Q: What does MACE-MPA-0 (machine-learned potential) give for Fe₂Co₂N [#123]?
A: The G_VRH is 95.95 GPa, the modulus of elasticity (Hill average) is 249.9 GPa, the C11 is 311.8 GPa, the C12 is 131.8 GPa, the C13 is 159.1 GPa and the C33 is 393.1 GPa.

Q: What does MACE-MPA-0 (machine-learned potential) give for Al₃Fe [#221]?
A: The G_VRH is 52.55 GPa, the modulus of elasticity (Hill average) is 138.7 GPa, the C11 is 182.5 GPa, the C12 is 100.8 GPa, the C44 is 62.19 GPa and the Poisson's ratio (Hill) is 0.320.
Experiment gives Al3Fe (C2/m) a Young's modulus of 136 GPa.

Task: estimate the PET-OMAD-S (machine-learned potential) result for Sc5InN6 [C2/m].
Answer: G_VRH 135.6 GPa and modulus of elasticity (Hill average) 331.1 GPa

Task: estimate the DFT (PBE) result for rock-salt GeSe [Fm-3m].
Answer: G_VRH 44.01 GPa, modulus of elasticity (Hill average) 105.2 GPa, C11 157.9 GPa, C12 7.47 GPa, C44 30.27 GPa and Poisson's ratio (Hill) 0.196

Task: estimate the PET-OMAD-S (machine-learned potential) result for SnGeSe₂ [#123].
Answer: G_VRH 26.97 GPa, modulus of elasticity (Hill average) 70.80 GPa, C11 97.39 GPa, C12 71.99 GPa, C13 19.22 GPa and C33 150.6 GPa

Task: estimate the PET-MAD-S 1.6 (machine-learned potential) result for PbSi₃CGe₃ [#8].
Answer: G_VRH 51.66 GPa and modulus of elasticity (Hill average) 129.1 GPa

Task: estimate the EAM (force field) result for iron (Fe) [#225].
Answer: G_VRH 41.08 GPa, modulus of elasticity (Hill average) 110.3 GPa and total energy with respect to the body-centered cubic phase 98.73 meV atom⁻¹
In the lab, Fe (Im-3m) shows a shear modulus of 80.26 GPa (298 K) and a Young's modulus of 197 GPa (refined iron).

Task: estimate the PET-OMat-S (machine-learned potential) result for SnSi₅ [#156].
Answer: G_VRH 47.46 GPa, modulus of elasticity (Hill average) 117.2 GPa, C11 141.8 GPa, C12 40.47 GPa, C13 35.37 GPa and C33 156.3 GPa

Q: What does PET-OMat-S (machine-learned potential) give for Co₃Ni₃Cu₂ [#25]?
A: The G_VRH is 77.65 GPa, the modulus of elasticity (Hill average) is 203.9 GPa, the Poisson's ratio (Hill) is 0.313, the polycrystalline P-wave velocity is 5.627 km/s, the transverse elastic wave velocity in the polycrystal is 2.937 km/s and the elastic-constant Debye temperature TD is 439.0 K.

Q: What does MACE-MPA-0 (machine-learned potential) give for PZT 50/50 (Pb₂ZrTiO₆) [#38] (remark: doubtful: it relaxed to a cell whose proportions differ from the given one's by over 8%)?
A: The G_VRH is 25.23 GPa, the modulus of elasticity (Hill average) is 67.02 GPa, the Poisson's ratio (Hill) is 0.328, the polycrystalline P-wave velocity is 3.689 km/s, the transverse elastic wave velocity in the polycrystal is 1.866 km/s and the elastic-constant Debye temperature TD is 253.2 K.
As measured, PbZr0.5Ti0.5O3 (alloy) has a shear modulus of 30 GPa (ceramic, sample possibly porous).

Task: estimate the SevenNet-l3i5 (machine-learned potential) result for IrPd₃ [#187].
Answer: G_VRH 63.30 GPa, modulus of elasticity (Hill average) 171.7 GPa, C11 298.5 GPa, C12 173.6 GPa, C13 131.2 GPa and C33 318.8 GPa

Task: estimate the PET-OMAD-S (machine-learned potential) result for Sc₃In₂N₅ [#12].
Answer: G_VRH 114.0 GPa and modulus of elasticity (Hill average) 283.6 GPa

Task: estimate the PET-MAD-S 1.6 (machine-learned potential) result for Ca₂Sb [#139].
Answer: G_VRH 28.49 GPa, modulus of elasticity (Hill average) 69.13 GPa, C11 70.54 GPa, C12 19.38 GPa, C13 21.00 GPa and C33 103.5 GPa

Task: estimate the MACE-MPA-0 (machine-learned potential) result for lithium aluminum disulfide (LiAlS₂) [#156].
Answer: G_VRH 18.42 GPa, modulus of elasticity (Hill average) 48.42 GPa, C11 84.31 GPa, C12 38.10 GPa, C13 21.65 GPa and C33 66.40 GPa

Q: What does PET-OMat-S+D3(BJ) (machine-learned potential) give for Mg₄Te₃S [#8]?
A: The G_VRH is 11.99 GPa, the modulus of elasticity (Hill average) is 32.71 GPa, the Poisson's ratio (Hill) is 0.363, the polycrystalline P-wave velocity is 3.965 km/s, the transverse elastic wave velocity in the polycrystal is 1.836 km/s and the elastic-constant Debye temperature TD is 198.4 K.

Task: estimate the SevenNet-0 (machine-learned potential) result for HgZnSe2 [P3m1].
Answer: G_VRH 13.71 GPa, modulus of elasticity (Hill average) 37.53 GPa, C11 65.18 GPa, C12 39.38 GPa, C13 33.97 GPa and C33 85.46 GPa

Q: What does MACE-MPA-0 (machine-learned potential) give for Pb2ZrNbO6 [P4mm]?
A: The G_VRH is 22.68 GPa, the modulus of elasticity (Hill average) is 63.54 GPa, the C11 is 172.2 GPa, the C12 is 93.00 GPa, the C13 is 78.58 GPa and the C33 is 131.7 GPa.

Q: What does PET-OMat-S (machine-learned potential) give for Sc₂YAlN₄ [#12]?
A: The G_VRH is 121.1 GPa and the modulus of elasticity (Hill average) is 297.6 GPa.

Task: estimate the MACE-MPA-0 (machine-learned potential) result for BaAl₂HfO₆ [#123].
Answer: G_VRH 89.83 GPa, modulus of elasticity (Hill average) 231.0 GPa, C11 274.2 GPa, C12 174.1 GPa, C13 106.7 GPa and C33 298.4 GPa

Task: estimate the EAM (force field) result for AuCu3-type MgPd₃.
Answer: G_VRH 29.68 GPa, modulus of elasticity (Hill average) 82.74 GPa, C11 148.0 GPa, C12 120.6 GPa, C44 49.43 GPa and Poisson's ratio (Hill) 0.394

Q: What does PET-OMat-S (machine-learned potential) give for TiPdNi₂Si₈ [#65]?
A: The G_VRH is 52.27 GPa and the modulus of elasticity (Hill average) is 137.6 GPa.

Q: What does PBE+D3(BJ) give for ZrSSe [#156]?
A: The G_VRH is 26.86 GPa, the modulus of elasticity (Hill average) is 65.19 GPa, the C11 is 123.3 GPa, the C12 is 25.25 GPa and the C13 is 9.48 GPa.

Q: What does MACE-MPA-0 (machine-learned potential) give for LiSnNO [#29]?
A: The G_VRH is 36.35 GPa, the modulus of elasticity (Hill average) is 91.56 GPa, the Poisson's ratio (Hill) is 0.260, the polycrystalline P-wave velocity is 4.836 km/s, the transverse elastic wave velocity in the polycrystal is 2.756 km/s and the elastic-constant Debye temperature TD is 382.9 K.

Q: What does vdW-DF-C09 give for boron nitride (BN) [#187]?
A: The G_VRH is 106.9 GPa, the modulus of elasticity (Hill average) is 261.8 GPa, the C11 is 951.4 GPa, the C12 is 229.3 GPa and the C13 is -0.31 GPa.
In the lab, BN (hexagonal, P63/mmc) shows a Young's modulus of 85.5 GPa (ceramic, 298 K, hot-pressed, parallel to pressing direction). In the lab, BN (zincblende, F-43m) shows a shear modulus of 410 GPa (ceramic, resonance ultrasound spectroscopy with micromechanics correction).

Task: estimate the DFT (PBE) result for Na₂TaNbO₆ [#146].
Answer: G_VRH 55.28 GPa, modulus of elasticity (Hill average) 142.4 GPa, C11 208.6 GPa, C12 68.50 GPa and C13 64.42 GPa

Q: What does EAM (force field) give for CsCl-type nickel monoaluminide?
A: The G_VRH is 67.58 GPa, the modulus of elasticity (Hill average) is 177.9 GPa, the C11 is 198.4 GPa, the C12 is 143.1 GPa, the C44 is 121.1 GPa and the Poisson's ratio (Hill) is 0.316.
In experiments on it, the shear modulus is 71.5 GPa (polycrystal, 295 K), the Young's modulus is 184 GPa (single crystal, aggregate average of measured single-crystal constants), the C11 is 211.5 GPa (B2), the C12 is 143 GPa (B2, single crystal, 298 K), the C44 is 112.1 GPa (B2) and the Poisson's ratio is 0.307.

Task: estimate the MACE-MPA-0 (machine-learned potential) result for In₄PbI₆ [#55].
Answer: G_VRH 4.31 GPa, modulus of elasticity (Hill average) 11.59 GPa, Poisson's ratio (Hill) 0.343, polycrystalline P-wave velocity 1.867 km/s, transverse elastic wave velocity in the polycrystal 0.912 km/s and elastic-constant Debye temperature TD 88.06 K

Task: estimate the r2SCAN meta-GGA result for double perovskite LiBa₂ReO₆.
Answer: G_VRH 48.82 GPa, modulus of elasticity (Hill average) 124.9 GPa, C11 133.0 GPa, C12 74.98 GPa and C44 69.22 GPa

Q: What does SevenNet-l3i5 (machine-learned potential) give for Sr₅Cd₄Al [#123]?
A: The G_VRH is 13.53 GPa, the modulus of elasticity (Hill average) is 34.27 GPa, the C11 is 37.38 GPa, the C12 is 17.60 GPa, the C13 is 17.79 GPa and the C33 is 38.89 GPa.

Q: What does SCC-DFTB (tight binding) give for R8 Si [R-3]?
A: The G_VRH is 61.92 GPa, the modulus of elasticity (Hill average) is 154.0 GPa, the ΔE vs. the cubic diamond phase is 227.1 meV atom⁻¹, the Poisson's ratio (Hill) is 0.244 and the estimated Vickers hardness (empirical correlation) is 9.350 GPa.
When Si (Fd-3m) is measured, the shear modulus is 66.2 GPa. When Si (amorphous) is measured, the Poisson's ratio is 0.22 (298 K). When Si (cubic, Fd-3m) is measured, the Knoop hardness is 1150 kgf/mm² (298 K). When Si (phase not stated) is measured, the Young's modulus is 160 GPa (membrane material).

Q: What does MACE-MPA-0 (machine-learned potential) give for CoCu [#166]?
A: The G_VRH is 76.98 GPa, the modulus of elasticity (Hill average) is 201.4 GPa, the relative energy vs. the P6̄m2 polymorph is -15.04 meV atom⁻¹, the Poisson's ratio (Hill) is 0.308, the polycrystalline P-wave velocity is 5.591 km/s and the transverse elastic wave velocity in the polycrystal is 2.944 km/s.

Task: estimate the MACE-MPA-0 (machine-learned potential) result for Cu₂ZnSiO₄ [#164].
Answer: G_VRH 47.90 GPa, modulus of elasticity (Hill average) 128.4 GPa, C11 188.6 GPa, C12 76.65 GPa, C13 109.1 GPa and C33 280.0 GPa